Calculated properties

| Crystal | Space group | Case | Method | Remark | Result | experimental value |
|---|---|---|---|---|---|---|
| RuOI2 | Immm | - | HSE12s | - | calculated band-gap energy 0.00 eV | - |
| Ni3TeO6-type ScSbMn2O6 | - | - | optB86b-vdW | not the ground state | highest spin magnetic moment among all atomic sites 4.436 Bohr magnetons | ordered moment = 4.62 μB (for Mn, 4 K, neutron powder diffraction) |
| L12 Fe3Ga | No. 221 | (001) biaxial strain, ε = -1% | vdW-DF2 | - | DOS near E_F (about ±0.2 eV) 0.557 states/eV per atom; average electron speed at the Fermi level 2.630 10⁵ m/s; spin polarization near E_F -33.22 %; highest spin magnetic moment among all atomic sites 2.376 Bohr magnetons; strain energy 0.790 meV/atom; half-trace of the in-plane stress tensor (compression negative) -1.054 GPa | unstrained Fe3Ga (Fm-3m): ordered moment = 1.5 μB (for Fe, 298 K, site A) |
| MgSc3Co2 intermetallic | No. 123 | - | PBEsol+SOC | - | magnetization M 0.15 μB per atom | - |
| stannite Cu2ZnGeSe4 | I-42m | -3.6% uniaxial strain along [100] | HSE06 | - | atomic volume 21.9 Å³/atom | unstrained Cu2ZnGeSe4 (I-42m): volume = 21.73 Å³/atom (diffraction) |
| Sr2PtGe (strontium platinum germanide) | No. 38 | - | rSCAN | - | DOS near E_F (about ±0.2 eV) 0.528 states/eV per atom; average electron speed at the Fermi level 3.721 10⁵ m/s | - |
| MgCdZn4Se4STe | No. 1 | - | PBEsol | - | ε(0) 9.8 | - |
| ordered Sc0.5Ga0.25Al0.25N | No. 123 | - | PBEsol | - | atomic volume 10.2 Å³/atom | - |
| CrNiO3 (chromium nickel oxide) | No. 148 | - | PBEsol+DMFT | - | largest persistent d-electron local moment in the paramagnet 1.965 Bohr magnetons; instantaneous d-shell moment (maximum over sites) 2.380 Bohr magnetons | - |
| La2PtZn intermetallic | No. 38 | - | HSE06 | - | calculated band-gap energy 0.00 eV | - |
| scheelite-type YVO4 | - | - | MACE-MPA-0+D3(BJ) (machine-learned potential) | - | atomic volume 12.1 Å³/atom | YVO4 (I41/amd): volume = 13.28 Å³/atom (diffraction) |
| BaNi3Cu2 intermetallic | No. 191 | - | rev-vdW-DF2 | - | DOS near E_F (about ±0.2 eV) 0.872 states/eV per atom | - |
| LaCuSb | P63/mmc | - | PBEsol | - | room-temperature resistivity 85.5 uOhm cm | - |
| ScAl2N3 (scandium aluminum nitride) | No. 187 | -0.75% axial strain in the [1-100] direction | HSE06 | - | calculated smallest direct gap 3.737 eV; strain energy 0.364 meV/atom; uniaxial stress (tension positive) -1.289 GPa | - |
| WSTe | F-43m | - | r²SCAN | - | DOS near E_F (about ±0.4 eV) 0.640 states/eV per atom | - |
| ZrSnS2Se2 | Cm | - | HISS | - | calculated smallest direct gap 1.354 eV | - |